DFT results

| formula | space group | case | theory | remark | result | experiment |
|---|---|---|---|---|---|---|
| bunsenite (NiO) | - | +1.6% (001) biaxial strain, out-of-plane dimension fixed | SevenNet-0 (machine-learned potential) | not the ground state | elastic strain energy 4.862 meV per atom; mean in-plane stress (negative in compression) 5.144 GPa | - |
| Ag1 Al1 O2 | P63/mmc | (11-20) plane strained biaxially by +2.4% | r²SCAN | - | strong-absorption onset (α = 10 μm⁻¹) 3.336 eV; reflectivity at 589 nm 18.15 %; refractive index at 589 nm 2.485; extinction coefficient at 589 nm 0.000; refractive index at 193 nm 0.905; extinction coefficient at 193 nm 0.938 | - |
| Mn1 V4 | R-3m | - | GGA-PBEsol | - | V/N 12.4 Å³/atom | - |
| Cd2 Cs2 K1 Mg2 Rb1 Sb4 | Fmm2 | +2.4% uniaxial deformation along [100], cell otherwise fixed | HSE | - | calculated direct gap E_g,dir 0.788 eV; direction-averaged hole mass m_h (harmonic mean) 0.395 m₀; elastic strain energy 2.972 meV per atom; uniaxial stress σ (positive in tension) 1.084 GPa | - |
| Co3 Pd2 | R-3m | NM calculation | r²SCAN | - | V/N 12.1 Å³/atom | - |
| Ga1 Mg2 O6 Pd1 | R3 | - | SG4 | - | calculated bandgap energy 0.00 eV | - |
| C5H3ClN2O2 | P1 | at 2 GPa | r2SCAN+D3(BJ) | - | longest N bond length in the first coordination shell 1.328 angstrom; dilatation ΔV/V -9.842 % | - |
| Al1 Mn1 Nb1 | P63/mmc | - | DFT-LDA | - | orbital magnetic moment of the most magnetic element 0.047 μB; Poisson's ratio (Hill) 0.335; v_L (polycrystal) 6.088 km/s; speed of sound (shear waves, polycrystal) 3.032 km/s; θ_D from elastic constants 418.8 K | - |
| Y4Co2InGa3 | Cm | +1.5% uniaxial strain along [010] | TM | - | density of states within about 0.2 eV of the Fermi energy 0.914 states/eV per atom | - |
| As1 Pb1 | C2/m | -4.5% uniaxial deformation along [001], cell otherwise fixed | r2SCAN+rVV10 | - | density of states within about 0.4 eV of the Fermi energy 0.175 states/eV per atom; elastic strain energy 16.13 meV per atom; uniaxial stress σ (positive in tension) -4.156 GPa | - |
| O9 Sc1 Ta3 | Pnma | - | MACE-MPA-0+D3(BJ) (machine-learned potential) | - | bulk modulus K 92 GPa | - |
| In2GaAlP4 | R3m | +1.6% biaxial strain in the (0001) plane | LAK | - | m_e* 0.18 m₀ | - |
| O6 Ru1 Sr1 Te1 | P312 | - | DFT-LDA | - | max. atomic spin moment m_s 1.422 μB | - |
| Pb1 S1 Se1 Zn1 | P63mc | - | SCAN | doubtful | direction-averaged hole mass m_h (harmonic mean) 0.600 m₀ | - |
| Cd1 Hg2 Mg1 Se4 | I-42m | (110) plane strained biaxially by +3% | r²SCAN | - | calculated direct gap E_g,dir 0.392 eV | - |
| Br6 Rb2 W1 | Fm-3m | - | PET-OMat-S (machine-learned potential) | - | V/N 35.2 Å³/atom | volume 32.06 Å³/atom (diffraction) |
| NbAg2 | Immm | - | vdW-DF2 | - | calculated bandgap energy 0.00 eV | - |
| C1 S14 | R-3m | at 6 GPa | r2SCAN+D4 | - | m_e* 0.60 m₀ | - |
| Hg1 Ir1 Li2 | I4/mmm | - | DFT-LDA | doubtful | average v_F 6.812 10⁵ m/s | - |
| Cs1 F6 Rb2 Rh1 | Fm-3m | - | HSE | - | ΔE_f -2.49 eV per atom | - |
| C2H5N7O4 | P21/c | - | r2SCAN+D3(BJ) | - | V/N 9.2 Å³/atom | volume 9.37 Å³/atom (153 K, diffraction) |
| Li2 Pt1 Y3 | P-3m1 | - | WC | - | density of states within about 0.2 eV of the Fermi energy 0.626 states/eV per atom | - |
| W3GaC2 | P63/mmc | - | OFR2 | - | density of states within about 0.4 eV of the Fermi energy 0.591 states/eV per atom | - |
| Cd1 I3 | C2 | - | GGA-PBEsol | - | direction-averaged hole mass m_h (harmonic mean) 1.256 m₀ | - |
| Fe2 Mn1 Pd1 | Fm-3m | at 5 GPa | MS-PBEl | - | magnetization M 2.39 Bohr magnetons per atom | - |
| Zn7Cu | Fmmm | - | r2SCAN+D3(BJ) | - | calculated bandgap energy 0.00 eV | - |
| wurtzite HgTe | - | - | Stillinger-Weber (force field) | - | V/N 33.7 Å³/atom | HgTe (F-43m): volume 33.85 Å³/atom (diffraction) |
| O2 Si1 | P6222 | -1.2% [0001] uniaxial strain | G0W0+BSE | - | E_b (lowest direct exciton) 1.169 eV; index of refraction n at a wavelength of 589 nm accounting for electron-hole attraction 1.524 | unstrained O2 Si1 (high (β) quartz, P6222): refractive index 1.54 (at 589 nm, mean index, high-temperature form); unstrained O2 Si1 (α-quartz, P3121): exciton binding energy 0.6 eV (single crystal, approximate, absorption edge minus first exciton peak) |
| Mo2 Nb3 Ti2 | R-3m | - | r2SCAN+SOC | - | density of states within about 0.2 eV of the Fermi energy 1.083 states/eV per atom | - |
| GaBN2 | Aem2 | - | r2SCAN+rVV10 | doubtful | direction-averaged hole mass m_h (harmonic mean) 1.182 m₀ | - |
| Fe1 Mg1 Pd6 | P4/mmm | - | r²SCAN | - | density of states within about 0.2 eV of the Fermi energy 0.743 states/eV per atom; spin polarization near the Fermi level -26.61 %; max. atomic spin moment m_s 3.452 μB | - |
| Pt4 Sc5 Sn1 | P4/mmm | - | r²SCAN | - | a 3.269 angstrom; unit cell dimension c 17.65 angstrom; crystal density 9.889 g/cm3; average nearest-neighbor distance 2.875 angstrom; shortest Sc–neighbor distance in the first coordination shell 2.838 angstrom; longest Sc bond length in the first coordination shell 3.304 angstrom | - |